r²SCAN gives a (11-2)-oriented surface of Ca4BaGe2N6 (space group No. 12) an IP of 2.86 eV.

vdW-DF3-opt2 gives LiNdTe5Se (space group P21/m) a D_calc of 6.19 g cm⁻³, a signed distance to the hull of all other phases (positive above) of 75 meV per atom and a DOS at the Fermi level of 0.15 per eV per atom.

r²SCAN gives VSi2 (vanadium disilicide) (space group No. 70) a shear elastic modulus of 146 GPa and an E-modulus of 346 GPa. In experiments on VSi2 (P6222), the shear modulus is 142 GPa and the Young's modulus is 342.6 GPa (single crystal, Hill average of measured single-crystal elastic constants).

r²SCAN+rVV10 predicts that a (100)-oriented surface of Ca2LiSbO (space group No. 123) (remark: may be polar) has a surface energy σ of 1.09 J/m².

r²SCAN gives Al2Ga3NdLa2O12 (space group No. 142) a cell volume per atom of 12.2 Å^3/atom.

r²SCAN gives PdBe2Se2S (space group No. 115) a shear elastic modulus of 32 GPa and an E-modulus of 87 GPa.

r²SCAN predicts that Li5SbO5 (space group No. 12) has a formation energy per atom of -2.04 eV per atom.

r²SCAN+rVV10 gives a (001)-oriented surface of ordered TiSe0.5S1.5 (space group No. 12) a surface energy σ of 0.18 J/m².